Simulation summary

When galena (PbS) (ε_biax = +3% in the (111) plane) is calculated with WC, the mean atomic volume is 26.8 Å³ per atom. Experiment gives unstrained PbS (Fm-3m) a volume of 25.86 Å³/atom (120 K, diffraction).
When BrIRb2 in P4/mmm is calculated with optB88-vdW, the RbI–RbBr mixing energy (Fm-3m endmembers as reference) is 18.48 meV/atom.